DFT (PBEsol) run on Zn4SSe3 (Pmm2) finished: electron effective mass = 0.11 m_e
PBEsol+U run on copper(I) nitride (Cu3N) (Pm-3m, #221), +5.4% shear deformation between [001] and [110] finished: energy relative to the unstrained cell = 2.140 meV/atom, shear stress = 0.922 GPa
rev-vdW-DF2 run on iodine pentafluoride (IF5) (Cmc21, #36) finished: calculated smallest direct gap = 4.328 eV
rVV10 run on ZnSbP (P3m1) finished: density of states within about 0.2 eV of the Fermi level = 0.373 states/eV per atom, mean Fermi velocity = 8.415 10⁵ m/s
DFT-LDA run on A15 Cr3Pt (Pm-3n, #223) finished: calculated band gap = 0.00 eV
GAM run on chromium mononitride (CrN) (I4/mmm, #139) finished: calculated band gap = 0.00 eV
PET-OMat-S (machine-learned potential) run on Fe8Sn (I4/mmm, #139) (remark: without LO-TO splitting) finished: highest zone-center phonon = 272 cm-1
r2SCAN+SOC run on Ta6FeP2 (P-62m) finished: density of states within about 0.2 eV of the Fermi level = 0.646 states/eV per atom
DFT-LDA run on Ti2Co3Ge (P63/mmc) finished: calculated band gap = 0.00 eV
mTASK run on InAl3As3P (Amm2, #38), +3% shear deformation between [100] and [001] finished: onset of strong absorption (10 per μm) = 3.633 eV, reflectance at 589 nm = 21.92 %, refractive index at 589 nm = 2.760, extinction coefficient at 589 nm = 0.000, refractive index at 193 nm = 2.297, extinction coefficient at 193 nm = 2.734
SevenNet-0 (machine-learned potential) run on Ni2In3 (P-3m1, #164), uniaxial strain ε = +1.5% along [11-20] finished: energy relative to the unstrained cell = 0.659 meV/atom, uniaxial stress, positive in tension = 0.791 GPa
r2SCAN meta-GGA run on Li2PbCrO4 (I-42m, #121) (remark: doubtful) finished: electron effective mass = 1.40 m_e
HSE06 hybrid DFT run on thortveitite-type scandium pyrogermanate, at 9 GPa finished: calculated band gap = 6.68 eV
r2SCAN meta-GGA run on Ga3AlBP5 (R3m, #160) finished: elastic constant C13 = 46.06 GPa, elastic constant C33 = 220.2 GPa, elastic constant C44 = 55.71 GPa, Poisson's ratio (Hill average) = 0.239, Vickers hardness (empirical estimate) = 9.132 GPa, longitudinal speed of sound in a polycrystal = 7.019 km/s
PET-MAD-S 1.6 (machine-learned potential) run on BaHg2 (Imma) finished: volume = 31.5 Å³/atom
HSE03 run on Sr2Ni6Sn (C2/m, #12), uniaxial strain ε = +0.5% along [100] finished: volume = 16.8 Å³/atom
rSCAN run on Li2MgCl4 (Cmmm, #65) (remark: doubtful: it includes the strain energy of another functional's geometry) finished: formation energy = -2.11 eV/atom
DFT (PBEsol) run on MnFeNi2 (Pmmm, #47), uniaxial strain ε = +1.5% along [001] (remark: not the ground state) finished: mean transverse strain = -0.272 %
rMS-RPBEl run on BaAu2Bi4 (Cmmm, #65) finished: density of states within about 0.2 eV of the Fermi level = 0.483 states/eV per atom
DFT (PBEsol) run on Ga2AlSb3 (Cm, #8) (remark: doubtful: the gap is so narrow that the bands may be inverted) finished: electron effective mass = 0.02 m_e
HSE06 hybrid DFT run on Mg2CdHgTe4 (I-4), +1.5% biaxial strain in the (001) plane finished: lattice constant a = 6.598 Å, lattice constant c = 12.80 Å, density = 5.196 g/cm³, mean distance to the nearest neighbour = 2.817 Å, shortest distance from Mg to its first shell of neighbours = 2.804 Å, longest distance from Mg to its first shell of neighbours = 2.806 Å
r2SCAN+D3(BJ) run on 2H-gallium(II) sulfide finished: calculated band gap = 1.94 eV [measured: band gap = 2.62 eV (beta, hexagonal layered, single crystal, 10 K, optical transmission)]
r2SCAN meta-GGA run on VPdPt (Fmm2, #42) finished: formation energy = -0.46 eV/atom
r2SCAN-L run on Hf4ZrRh (P4/mmm) finished: reflectance at 589 nm = 53.16 %, refractive index at 589 nm = 3.195, extinction coefficient at 589 nm = 3.113, refractive index at 193 nm = 1.306, extinction coefficient at 193 nm = 2.245